[GAM] LaYO2 (R-3m), at 3 GPa: volume = 20.7 Å³ per atom
[HSE06] ordered Sn0.5Ge0.5S2 (I-4): volume = 27.1 Å³ per atom
[PET-MAD-S 1.6+D3(BJ) (machine-learned potential)] InGa5P3Sb3 (P3m1), 2 GPa: volume = 24.1 Å³ per atom
[EAM (force field)] TiNiCu (I4mm) (remark: doubtful: it relaxed to a cell whose proportions differ from the given one's by over 8%): volume = 13.5 Å³ per atom
[r2SCAN] WPd3 (Fmmm): volume = 14.8 Å³ per atom
[r²SCAN+D3(BJ)] Cu4ZrS4 (I-42m), under biaxial strain of +0.8% in the (110) plane: volume = 18.2 Å³ per atom
[LDA] Li6AsO5I (F-43m): volume = 11.7 Å³ per atom
[PBEsol] AgTlI2 (I4/mcm): volume = 31.9 Å³ per atom [experiment: volume = 33.30 Å³/atom (diffraction)]
[r2SCAN] NiAu4In (P4/mmm): volume = 17.0 Å³ per atom
[r2SCAN] Y2CuTe (R3m): volume = 26.8 Å³ per atom
[PBEsol] FeSi2 (Fm-3m), under biaxial strain of -0.5% in the (111) plane: volume = 12.8 Å³ per atom [experiment: unstrained FeSi2 (P4/mmm): volume = 12.47 Å³/atom (diffraction)]
[PBEsol] Zr4N2TeSe (P-6m2): volume = 16.3 Å³ per atom